Calculations on ordered Mg0.8Hg0.2Te (Imm2, No. 44) with GGA-PBE (remark: doubtful) yield a volume of 35 Å³/atom.
With MACE-MPA-0 (machine-learned potential), we obtain for Mn2ZnS3 (Immm, No. 71) (+4.5% uniaxial strain along [001], other dimensions held) (remark: not the ground state) an energy relative to the unstrained cell of 11.05 meV/atom and a uniaxial stress, positive in tension of 4.447 GPa.
Calculations on ordered GeS0.5Se0.5 (P4/mmm, No. 123) with PET-OMAD-S (machine-learned potential) yield a lowest optical phonon at the zone centre (negative if imaginary) of -117.5 cm⁻¹.
With GGA-PBE, we obtain for orthorhombic ferrous disulfide (-1% biaxial strain in the (001) plane) a computed smallest direct gap of 1.258 eV.
With MACE-MPA-0 (machine-learned potential), we obtain for SnWO5 (Pmc2_1, No. 26) (-1% uniaxial strain along [001]) a volume of 17 Å³/atom.
Calculations on a two-dimensional (2D) nanosheet of Y3Se4 with GGA-PBEsol yield a density of states within about 0.2 eV of the Fermi level of 0.265 states/eV per atom.
Calculations on Zn3S2Se (Imm2, No. 44) with Stillinger-Weber (force field) yield a volume of 21 Å³/atom.
Calculations on TaNb2VO10 (Pm, No. 6) (-0.5% uniaxial strain along [100]) with CHGNet 0.3.0 (machine-learned potential) yield an energy relative to the unstrained cell of 0.113 meV/atom and a uniaxial stress, positive in tension of -0.520 GPa.
With r²SCAN, we obtain for ordered Cd0.25Zn0.75S (P3m1, No. 156) (+1.2% uniaxial strain along [1-100]) a volume of 21 Å³/atom.
Calculations on Sr2CoMnO5 (P4/mmm, No. 123) (+2.4% uniaxial strain along [001]) with MACE-MPA-0 (machine-learned potential) yield a volume of 13 Å³/atom.
With GGA-PBEsol, we obtain for Al3V3N8 (P-6, No. 174) (-0.8% uniaxial strain along [1-100]) a lattice constant a of 7.984 Å, a lattice constant c of 3.120 Å, a density of 3.313 g/cm³, a mean distance to the nearest neighbour of 1.775 Å, a shortest distance from N to its first shell of neighbours of 1.727 Å and a longest distance from N to its first shell of neighbours of 1.925 Å.
Calculations on V2WC3 (P-62c, No. 190) with LAK yield an energy of formation of -0.1 eV/atom.
With HSE06, we obtain for PbSiP2 (R3m, No. 160) (at 1 GPa) (remark: doubtful: the step to a band edge, which was taken from another method's bands, may not hold here) a computed band gap of 0.6 eV.
When Ca3PbO (Pm-3m) is measured, the volume is 22.77 Å³/atom (diffraction). With SevenNet-0 (machine-learned potential), we obtain for antiperovskite Ca3PbO (Pm-3m) a volume of 23 Å³/atom.
With GGA-PBEsol, we obtain for Cs4TiSnCl12 (P4/mmm) (at 1 GPa) a mean electron mass of 2.79 m_e.
Calculations on Y2Bi2Se3Te3 (Cm, No. 8) (-1.5% biaxial strain in the (100) plane) with r2SCAN+D3(BJ) yield a hole mass (harmonic mean over directions) of 0.592 m_e, an energy relative to the unstrained cell of 3.918 meV/atom and a mean in-plane stress, positive in tension of -1.327 GPa.
Calculations on SnSi3 (P3m1) (+1.6% uniaxial strain along [11-20]) with LDA yield a volume of 23 Å³/atom.
With SevenNet-l3i5 (machine-learned potential), we obtain for Sc2InGaO6 (P-3m1) an elastic constant C44 of 58.21 GPa, a Poisson's ratio (Hill average) of 0.374, a longitudinal speed of sound in a polycrystal of 6.558 km/s, a transverse speed of sound in a polycrystal of 2.946 km/s and an elastic Debye temperature of 424.8 K.
With GGA-PBE, we obtain for Ru3Rh (P-6m2, No. 187) (-1% biaxial strain in the (0001) plane) a density of states within about 0.2 eV of the Fermi level of 0.890 states/eV per atom, a mean Fermi velocity of 5.270 10⁵ m/s, an energy relative to the unstrained cell of 5.043 meV/atom and a mean in-plane stress, positive in tension of -6.350 GPa.
With GGA-PBE, we obtain for TlGeBrI2 (Cm, No. 8) a volume of 46 Å³/atom.
With GGA-PBEsol, we obtain for Ti2W2VN5 (I4mm, No. 107) a volume of 9 Å³/atom.
With vdW-DF, we obtain for Hg2SSe (P3m1) a lowest optical phonon at the zone centre (negative if imaginary) of 18.91 cm⁻¹.
With MACE-MPA-0 (machine-learned potential), we obtain for Na2PO8Cl (P3, No. 143) a volume of 25 Å³/atom.
Calculations on NbWMoSi6 (Fmm2, No. 42) with PET-MAD-S 1.6 (machine-learned potential) (remark: without LO-TO splitting) yield a top optical phonon of 412 cm-1.